Simulation summary

Formula & Symmetry & System & Functional & Remark & Result & lab value \\
\hline
Ba2ZrSnO6 & Fm-3m & at 3 GPa & HISS & - & calculated smallest direct gap 7.116 eV & BaZr0.5Sn0.5O3 (alloy, Pm-3m) at ambient pressure: band gap 4.2 eV (UV-vis diffuse reflectance at room temperature) \\
ordered In$_{0.25}$Ga$_{0.75}$P & R3m & - & GGA-PBEsol & doubtful & static dielectric constant 13 & - \\
Mg3Pd6Ag2Au & C2/m & +0.8% biaxial strain in the (001) plane & GGA-PBEsol & - & volume 16 Å³/atom & - \\
ordered In$_{0.5}$Ga$_{0.5}$Se & P3m1 & at 1 GPa & r²SCAN+D3(BJ) & - & calculated smallest direct gap 0.885 eV & - \\
PbSnSr$_2$Si & Pm & biaxially strained by +2.4% in the (010) plane & r²SCAN & - & lowest optical phonon at the zone centre (negative if imaginary) 49.93 cm⁻¹ & - \\
ordered In0.5Al0.25Ga0.25Te & C2, No. 5 & - & HSE & doubtful: it includes the strain energy of another functional's geometry & formation energy -0.4 eV/atom & - \\
HfRaO$_3$ & Pm$\bar{3}$m & - & GGA-PBEsol & - & formation energy -3.3 eV/atom & - \\
Zn$_2$RuSc & I4/mmm & - & HSEsol & - & calculated band gap 0.0 eV & - \\
CsSrH2F & P4/mmm & at 1 GPa & PET-MAD-S 1.6 (machine-learned potential) & - & lowest optical phonon at the zone centre (negative if imaginary) 50.56 cm⁻¹ & - \\
Cu2CoIrS4 (copper cobalt iridium sulfide) & #6 & - & r²SCAN+rVV10 & - & energy of mixing from CuIrS2 and CuCoS2 in the P21/m structure 10.05 meV/atom & - \\
ZnAgPd$_2$ & Fm$\bar{3}$m & - & PET-OMAD-S (machine-learned potential) & - & lowest optical phonon at the zone centre (negative if imaginary) 144.5 cm⁻¹ & - \\
KPSSe$_2$ & Immm & - & TM & - & volume 27 Å³/atom & - \\
Y2IrPdC & P4/mmm & - & GGA-PBEsol & without LO-TO splitting & highest zone-center phonon frequency 897 cm-1 & - \\
InY$_3$O & Pm$\bar{3}$m & - & HSE & doubtful: it includes the strain energy of another functional's geometry & formation energy -1.5 eV/atom & - \\
GaAlB3N5 & R3m & at 20 GPa & BLYP+D3 & - & volume 8 Å³/atom & - \\
Au$_2$Ni$_4$MnMgN$_2$ & I4/mmm & biaxially strained by -2% in the (100) plane & HSE03 & not the ground state & calculated band gap 0.0 eV & - \\
ZnCu$_2$Cl$_4$ & I$\bar{4}$2m & - & MACE-MPA-0+D3(BJ) (machine-learned potential) & - & volume 21 Å³/atom & - \\
Al$_9$MoNb$_2$ & Fmmm & - & HSE & - & bulk modulus 142 GPa & - \\
SnAlMg$_6$ & Amm2 & - & BLYP & - & density of states within about 0.2 eV of the Fermi level 0.374 states/eV per atom & - \\
Mo3WTe8 & P-6m2 & - & r²SCAN+rVV10 & - & highest zone-centre vibration of the computed cell 288.7 cm⁻¹; energy of mixing from MoTe2 and WTe2 in the P-6m2 structure -1.032 meV/atom & - \\
AlZnBO$_4$ & I$\bar{4}$ & - & HSE & - & formation energy -2.5 eV/atom & - \\
GaIn$_3$P$_2$Sb$_2$ & C2 & biaxially strained by +1% in the (100) plane & evGW@r²SCAN & - & calculated smallest direct gap 0.830 eV & - \\
HfPtSi & F-43m & - & r²SCAN & - & mean electron effective mass 1.06 m_e & - \\
BaMgPH & P63mc & - & HSE & - & calculated smallest direct gap 2.359 eV & - \\